Calculations on Laves phase Bi₂K with r2SCAN meta-GGA yield a volume of 36.0 Å³/atom.
Calculations on BaLiAs [P-6m2] with r2SCAN meta-GGA yield a volume of 27.2 Å³/atom.
With r2SCAN meta-GGA, we obtain for vanadium oxytrifluoride (VOF₃) [I-4] a volume of 13.3 Å³/atom. In experiments on VOF3 (P21/c), the volume is 13.02 Å³/atom (183 K, diffraction).
Calculations on bismuth oxide (Bi₂O₃) [Fd-3m] with r2SCAN+rVV10 yield a volume of 17.5 Å³/atom. Measurements on Bi2O3 (P-421c) find a volume of 16.91 Å³/atom (diffraction).
With r2SCAN meta-GGA, we obtain for Li5Tc3O13 [P63] a volume of 13.8 Å³/atom.
With r2SCAN meta-GGA, we obtain for MnTe2 [R-3m] a volume of 28.1 Å³/atom. In the lab, MnTe2 (Pa-3) shows a volume of 27.89 Å³/atom (diffraction).
Calculations on Cs2GeF6 [Fm-3m] with GGA-PBE yield a volume of 21.7 Å³/atom. In the lab, it shows a volume of 20.18 Å³/atom (diffraction).
Calculations on Ti₂Ni₇O₁₁ [P-1] with r2SCAN+U yield a volume of 9.9 Å³/atom.
With r2SCAN meta-GGA, we obtain for CrCuKS₃ [Cmcm] a volume of 19.9 Å³/atom.
With r2SCAN+U+rVV10, we obtain for CrScF₅ [C2/c] a volume of 14.5 Å³/atom.
Calculations on WCrCl₆ [Cm] with r2SCAN meta-GGA yield a volume of 23.4 Å³/atom.
With r2SCAN+rVV10, we obtain for TlRbTe [P4/nmm] a volume of 40.5 Å³/atom.